First-principles data

r²SCAN+U predicts that ordered CoIn0.5Al0.5O3 (P-1) has a largest atom-resolved magnetic moment of 2.82 μ_B, a magnetization of 0.00 T and an energetic preference for ferromagnetism over the lowest-lying alternative ordering of -31.4 meV per magnetic atom. r²SCAN predicts that BePN2 (Aea2) has a density of 3.10 g/cm^3, a decomposition energy (negative if stable) of 168 meV per atom and a cohesive energy of 5.02 eV per atom. r²SCAN predicts that Ba2InF7 (P21/c) has a density of 5.39 g/cm^3. r²SCAN predicts that a DyPtAu(10-10) slab (P-62m) has a workfunction of 3.3 eV. r²SCAN+rVV10 predicts that MgMnTe2 (P3m1) has a mean atomic volume of 32 A^3/atom. r²SCAN gives InCrF6 (R-3) (remark: the magnetic order is undecided) a largest atom-resolved magnetic moment of 2.40 μ_B, a magnetization of 0.34 T and an energetic preference for ferromagnetism over the lowest-lying alternative ordering of 1 meV per magnetic atom. r²SCAN predicts that Si3B2N6 (R-3c) has a net spin moment of 0.0 μ_B/atom. r²SCAN predicts that ErFeZn2 (P1) (remark: 4f moments left out) has a largest atom-resolved magnetic moment of 2.87 μ_B, a magnetization of 0.45 T and a magnitude of the spin polarization at the Fermi level of 19 %. PBEsol predicts that Li2NiN (Cmcm) has a formation energy per atom of -0.3 eV per atom. r²SCAN gives Hf5Nb3 (Pmma) a mean atomic volume of 21 A^3/atom. r²SCAN predicts that Sr2TiVN4 (P4/nmm) has a largest atom-resolved magnetic moment of 0.63 μ_B, a magnetization of 0.00 T, a magnitude of the spin polarization at the Fermi level of 0.00 % and an energetic preference for ferromagnetism over the lowest-lying alternative ordering of -16 meV per magnetic atom. r²SCAN predicts that Ti3Mo2Mn4Al3C6 (Cmcm) has a density of 5.82 g/cm^3, a decomposition energy (negative if stable) of 28 meV per atom, a cohesive energy of 5.74 eV per atom and a DOS at E_F of 0.30 per eV per atom. r²SCAN predicts that Si2B11P (Cmc2_1) has a density of 2.38 g/cm^3, a decomposition energy (negative if stable) of 89 meV per atom and a cohesive energy of 5.87 eV per atom. r²SCAN predicts that ThMo2N5 (Pmmn) has a density of 7.34 g/cm^3, a cohesive energy of 6.07 eV per atom and a DOS at E_F of 0.142 per eV per atom. r²SCAN+U gives Cs8Cu6ReF18 (Fm-3m) a mean atomic volume of 53 A^3/atom. PET-MAD, harmonic, on a structure that the potential relaxed and DFT didn't predicts that TiVO4(NO3) (Pmmn) has a lowest Γ-point optical phonon frequency from a machine-learned potential (negative if imaginary) of 47 cm^-1, an ω_max(Γ) (MLIP, no LO-TO splitting) of 1564 cm^-1, a phonon ω_min over cell-doubling q (ML potential, < 0 if imaginary) of 19 cm^-1 and a highest phonon frequency from a machine-learned interatomic potential of 1611 cm^-1. r²SCAN predicts that the (100) surface of Rb2Au3In (Pmma) has a surface energy σ of 0.4 J m-2. r²SCAN+U gives La5Mo2O12 (C2) (remark: not an altermagnet) a degree of spin polarisation of a current flowing in the best direction of 0.00 %, a maximum altermagnetic splitting ΔE_max of 0.00 eV and an avg. altermagnetic splitting ΔE_avg of 0.000 eV. r²SCAN predicts that Sc3Ge2 (I4/mcm) has a mean atomic volume of 20 A^3/atom. r²SCAN+rVV10 gives K4NaBi11Fe12O38 (I-4m2) a magnetization allowing for noncollinear spins of 0.00 T and an energy of the FM state above the lowest magnetic order (collinear or noncollinear) of 229 meV per magnetic atom. r²SCAN predicts that MnCoGa2 (P4/mmm) has a bulk modulus B of 129 GPa. r²SCAN gives a (101) slab of LiMnO2 (lithium manganese(III) oxide) (I-42d) a surface energy σ of 0.5 J m-2. r²SCAN+rVV10 gives Sc3AsSe6 (C2/c) a net spin moment of 0.0 μ_B/atom. r²SCAN+rVV10 predicts that Pb2S (P4/nmm) has a mean atomic volume of 28 A^3/atom. r²SCAN+rVV10 gives IrTaNbO7 (P1) (remark: without spin-orbit coupling) a calculated band gap of 0.1 eV. r²SCAN predicts that Ag4TeO5 (C2/c) has a modulus of elasticity in shear of 13 GPa and a Young's modulus of 36 GPa. r²SCAN gives a LaCuRe2O6(01-12) slab (R32) a surface energy σ of 1.2 J m-2. HSE06 predicts that Pb2Tc3O8 (P2/m) has a largest atom-resolved magnetic moment of 1.58 μ_B and a magnetization of 0.00 T. r²SCAN gives Ti7Ge (Pma2) (remark: the magnetic order is undecided) a net spin moment of 0.0 μ_B/atom. r²SCAN predicts that LuSc3O6 (Pcca) has a net spin moment of 0.0 μ_B/atom. r²SCAN predicts that In2Cr2O7 (Cc) has a density of 6.24 g/cm^3, a decomposition energy (negative if stable) of 81 meV per atom and a cohesive energy of 4.83 eV per atom. the learned potential PET-MAD, at its own relaxed structure and not DFT's predicts that cubic Ag2O (Pn-3m) has a V_0 (MLIP-relaxed structure) of 18.02 A^3/atom, a MLFF-predicted E_form after MLFF relaxation of -0.150 eV per atom and a MLIP energy above competing phases (MLIP-relaxed structures) of -25 meV per atom. Experiment gives Ag2O (Pn-3m) a volume of 17.50 Å³/atom (diffraction) and a formation enthalpy of -31.1 kJ/mol (298.15 K).